LDA predicts that rhombohedral Pb2Ti3S2 (No. 166) has a lowest Γ-point phonon frequency excluding acoustic modes (imaginary reported as negative) of 59.12 cm^-1. PBE gives trigonal ZrHf2CN2 (No. 164) (uniaxially strained by +2% along [0001]) a density of electronic states g(E) within roughly 0.2 eV on either side of the Fermi level of 0.264 states/eV per atom. r2SCAN+D4 gives trigonal H2CdO2 (No. 156) a formation energy from the elements of -0.99 eV per atom. As measured, H2CdO2 (hexagonal, P-3m1) has a formation enthalpy of -561 kJ/mol (298 K). PBEsol predicts that trigonal NbTaC (No. 156) (-3% (11-20) biaxial strain) has a V/N of 13.2 Å^3/atom. MACE-MPA-0 (machine-learned potential) predicts that Hf4VCr2N7 (C2/m) has a bulk modulus K of 221 GPa. PBE predicts that orthorhombic V2Cr3Si3 (No. 72) has a cell length a of 9.148 Å, a lattice parameter b of 9.220 Å and a lattice parameter c of 4.655 Å. Stillinger-Weber (force field) gives HgZnS2 (P63mc) a Hill shear modulus of 28.12 GPa, a polycrystalline Young's modulus (Hill) of 76.14 GPa, a C11 of 130.4 GPa, a C12 of 67.34 GPa, a C13 of 63.95 GPa and a C33 of 130.2 GPa. PBE+D3 gives Zn2NCl (R3m) (-2% biaxial strain in the (0001) plane) a V/N of 16.4 Å^3/atom. LDA gives trigonal GaInN2 (No. 156) (P3m1-type order, 25% pairs of dissimilar atoms) a V/N of 13.1 Å^3/atom. PBEsol predicts that tetragonal IrNa4O4 (No. 87) (under an applied pressure of 15 GPa) (remark: without LO-TO splitting) has a highest phonon wavenumber at q = 0 (without LO–TO splitting) of 776 cm^-1. SCAN gives monoclinic FeCd2AgO4 (No. 10) a density of electronic states g(E) within roughly 0.2 eV on either side of the Fermi level of 0.142 states/eV per atom, a spin polarization around the Fermi energy of 9.00 % and a maximum local spin moment of 4.003 Bohr magnetons. PBEsol gives rhombohedral GaAlO3 (No. 161) (+1% (11-20) biaxial strain) an E(ε) − E(0) of 2.213 meV/atom and an average in-plane stress (σxx + σyy)/2 (tensile > 0) of 4.158 GPa. PBEsol gives rutile MgF2 (under an applied pressure of 5 GPa) a theoretical VBM–CBM gap of 7.25 eV. Experiment gives MgF2 (P42/mnm) at ambient pressure a band gap of 12.4 eV (reflectance). PBE+D3(BJ) predicts that ZnGeN2 (R3m) has a bulk modulus K of 156 GPa. PBE predicts that a sheet of MoWO6 (remark: doubtful) has an IP of 8.85 eV. PBE predicts that LaFe3Sn2 (P6/mmm) (on the lattice of LaRu3Sn2) has a ⟨dNN⟩ of 2.790 Å and an avg. NN distance at the Fe site (8 neighbors) of 2.794 Å. PBEsol predicts that W3MoO12 (P4) (-2% biaxial strain in the (001) plane) has a relative change in the (001) interplanar spacing of 0.714 %. MS2 predicts that monoclinic Nb2TaTiN4 (No. 10) (under an applied pressure of 2.5 GPa) has a theoretical VBM–CBM gap of 0.00 eV. Stillinger-Weber (force field) predicts that monoclinic Hg3Cd3S5Se (No. 8) has a Hill shear modulus of 30.77 GPa and a polycrystalline Young's modulus (Hill) of 79.23 GPa. PBEsol predicts that cubic Sn2CoMn (No. 225) (-0.8% (111) biaxial strain) (remark: not the ground state) has a cell length a of 6.359 Å, a density of 9.087 g/cm³, a ⟨dNN⟩ of 2.724 Å, a shortest bond length from Mn to its first coordination sphere of 2.727 Å, a largest Mn–ligand distance in the first coordination shell of 2.831 Å and a relative change in the (111) interplanar spacing of 3.849 %. revTPSS predicts that Mo2Sn2S5Se3 (Cm) (remark: doubtful: it includes the strain energy of another functional's geometry) has a formation energy from the elements of -0.38 eV per atom. r2SCAN+D3(BJ) gives rhombohedral SnSb7 (No. 160) a density of electronic states g(E) within roughly 0.2 eV on either side of the Fermi level of 0.292 states/eV per atom. LDA gives Bi2O3 (Pn-3m) a V/N of 16.4 Å^3/atom. When it is measured, the volume is 16.19 Å³/atom (diffraction). SevenNet-0 (machine-learned potential) gives hexagonal Sn6Re6Sc (No. 191) (remark: without LO-TO splitting) a highest phonon wavenumber at q = 0 (without LO–TO splitting) of 227 cm^-1. PBE gives rhombohedral Pb4SeTe3 (No. 166) a cell length a of 4.577 Å, a lattice parameter c of 44.84 Å, a density of 7.903 g/cm³, a ⟨dNN⟩ of 3.220 Å, a shortest bond length from Pb to its first coordination sphere of 3.139 Å and a largest Pb–ligand distance in the first coordination shell of 3.274 Å. PBE predicts that gamma′-AlNi3 (No. 221) has a density of electronic states g(E) within roughly 0.2 eV on either side of the Fermi level of 0.875 states/eV per atom, a Fermi-surface average of vF of 2.408 10⁵ m/s, a spin polarization around the Fermi energy of -38.54 % and a maximum local spin moment of 0.251 Bohr magnetons. Measurements on it find an ordered moment of 0.075 μB (cubic Cu3Au type (L1_2), for Ni, magnetisation). MACE-MPA-0+D3(BJ) (machine-learned potential) predicts that rhombohedral MoS2 (under an applied pressure of 1 GPa) has a V/N of 17.2 Å^3/atom. Experimentally, MoS2 (R3m) at ambient pressure has a volume of 17.73 Å³/atom (diffraction). PBE gives rutile VO2 a V/N of 10.0 Å^3/atom. In the lab, it shows a volume of 9.77 Å³/atom (diffraction). PBEsol predicts that Ba3Al2Si2 (Immm) has a cell length a of 4.260 Å, a lattice parameter b of 5.004 Å, a lattice parameter c of 19.84 Å, a density of 4.100 g/cm³, a ⟨dNN⟩ of 2.931 Å and a shortest bond length from Si to its first coordination sphere of 2.524 Å. In experiments on Ba3Al2Si2 (Immm), a = 4.204, b = 5.081, c = 19.57 Å (diffraction, on the paper's own axes). PBEsol predicts that beta-FeB (-1.6% (001) biaxial strain) has a net magnetic moment μ of 0.55 μ_B/atom. Measurements on unstrained FeB (FeB type, Pnma) find a saturation moment per atom of 0.56 μB (bulk magnetic measurements). MACE-MPA-0 (machine-learned potential) predicts that monoclinic Al2Sc3YN6 (No. 5) (+1% (001) biaxial strain) has a V/N of 11.3 Å^3/atom. GFN1-xTB (tight binding) predicts that orthorhombic AlB5N6 (No. 38) (under an applied pressure of 4.5 GPa) (remark: doubtful) has a reciprocal of the direction-averaged inverse hole effective mass of 1.797 m₀.